| Compound | Symmetry | System | Method | Theoretical band gap [eV] | measured |
|---|---|---|---|---|---|
| tetragonal Ir4 Ni3 V1 | I4/mmm, No. 139 | - | HSEsol | 0.00 | - |
| tetragonal Al1 Li1 Se2 | I4̄2d, No. 122 | - | HSE06 | 3.94 | Al1 Li1 Se2 (Pna21): band gap 3.6 eV (powder, optical band gap) |
| tetragonal Cd1 Pb3 S2 Se1 Te1 | I4mm, No. 107 | - | SCAN+rVV10 | 0.00 | - |
| Te2SeSO8 | Cm | -1.6% uniaxial strain along [100] | HSE06 | 4.20 | - |
| monoclinic Ag4 Ge2 Hg1 Te7 | Cc, No. 9 | - | B1WC | 0.63 | - |
| tetragonal Al5 Hf1 Ni2 | I4/mmm, No. 139 | biaxially strained by -3% in the (001) plane | HSE12s | 0.00 | - |
| monoclinic Cd1 Mn1 S2 | Cm, No. 8 | biaxially strained by +0.5% in the (100) plane | HSE06 | 2.71 | unstrained Mn0.5Cd0.5S (alloy): optical gap 2.24 eV (powder, direct-gap plot, (αhν)^2, diffuse reflectance Tauc plot) |
| monoclinic C₄H₄N₆S₂ | C2/c, No. 15 | pressure: 2 GPa | DSH | 6.14 | - |
| hexagonal Br1 Cl2 Cs1 | P6₃/mmc, No. 194 | +3% biaxial strain parallel to (0001), zero out-of-plane strain | PBE0 | 4.70 | - |
| Ba2TaO4 | I4/mmm | - | HSE06 | 0.00 | - |
| tetragonal Co2 Cu1 Zr3 | P4/mmm, No. 123 | - | PBEsol+DMFT | 0.00 | - |
| rhombohedral Al5 As3 B3 Bi5 | R3m, No. 160 | - | HSE06 | 0.00 | - |
| CaGa4O7 | C2/c | +2.4% uniaxial strain along [100] | r2SCAN50 | 7.85 | - |
| monoclinic Fe1 La2 Mg1 O6 | C2/m, No. 12 | - | WC | 0.00 | - |
| tetragonal Cd1 Pb4 S3 Se2 | I4/mmm, No. 139 | at the lattice parameters of MgPb₄S₃Se₂ | HSE06 | 1.23 | - |
| orthorhombic Ba2 O6 Sn1 Ti1 | Pmm2, No. 25 | - | LAK | 3.12 | - |
| cubic Fe1 In4 | Im3̄m, No. 229 | - | MS0 | 0.00 | - |
| monoclinic Ba2 Cu2 Hf1 S5 | C2/m, No. 12 | - | DD-RSH-CAM+SOC | 1.44 | - |
| rhombohedral In₂O₃ | - | - | PBEsol | 1.09 | band gap 3.0 eV (corundum type, approximate) |
| Cs2CrBr6 | Fm-3m | - | HSE06 | 0.00 | - |
| CdTiO3 | Pnma | - | mBJ | 3.11 | band gap 2.8 eV (powder, diffuse reflectance) |
| tetragonal Au7 Co1 | I4/mmm, No. 139 | at the lattice parameters of CoPd₇ | PBEsol | 0.00 | - |
| monoclinic Al1 In4 N5 | Cm, No. 8 | -1.5% biaxial strain parallel to (001), zero out-of-plane strain | HSE06 | 1.20 | - |
| SrAl2SnO6 | P-3m1 | - | PBE0 | 3.60 | - |
| Hf3Ta3GeSi2 | P-62m | - | HSE06 | 0.00 | - |
| TaRh2Al | P4/mmm | -3% uniaxial strain along [110], other dimensions held | optB88-vdW | 0.00 | - |
| rhombohedral Al5 As7 Ga1 In1 | R3m, No. 160 | - | LDA | 0.58 | - |
| tetragonal Ga2 Ge2 N1 Y2 | I4/mmm, No. 139 | pressure: 7.5 GPa | LDA | 0.00 | - |
| monoclinic Nb1 S3 Se1 Sn2 Te2 | Cm, No. 8 | - | HSE06+D3(BJ) | 0.00 | - |
| orthorhombic Cs1 F5 K1 Mo1 O1 | Imm2, No. 44 | - | HSEsol | 3.27 | - |
| tetragonal Hf1 Te1 | P4/nmm, No. 129 | - | HISS | 0.00 | - |
| C4H12Al2B12Cl12 | P21/c | at 1 GPa | DD-r2SCANH | 5.95 | - |